Calculated properties

PET-OMAD-S (machine-learned potential) run on zinc-blende AlSb, +0.75% shear strain between [110] and [001] (remark: without LO-TO splitting) finished: highest phonon wavenumber at q = 0 (without LO–TO splitting) = 311 cm⁻¹; vs expt.: unstrained AlSb (F-43m): highest zone-centre phonon = 319 cm⁻¹ (infrared reststrahlen reflectivity)
r²SCAN+rVV10 run on SrMn2Sb2 (I4/mmm), at 0.5 GPa finished: magnetic moment = 0.00 Bohr magnetons per atom
hybrid DFT (HSE06) run on Ca4Ag3AuAs4 (Imm2, No. 44) finished: density of electronic states g(E) within roughly 0.4 eV on either side of the Fermi level = 0.017 states/eV per atom
DFT (r2SCAN) run on MgZn2S2Se (Imm2), on the lattice of CdZn2S2Se finished: average nearest-neighbor distance = 2.413 Å, mean distance between the magnesium site and the 4 closest atoms = 2.519 Å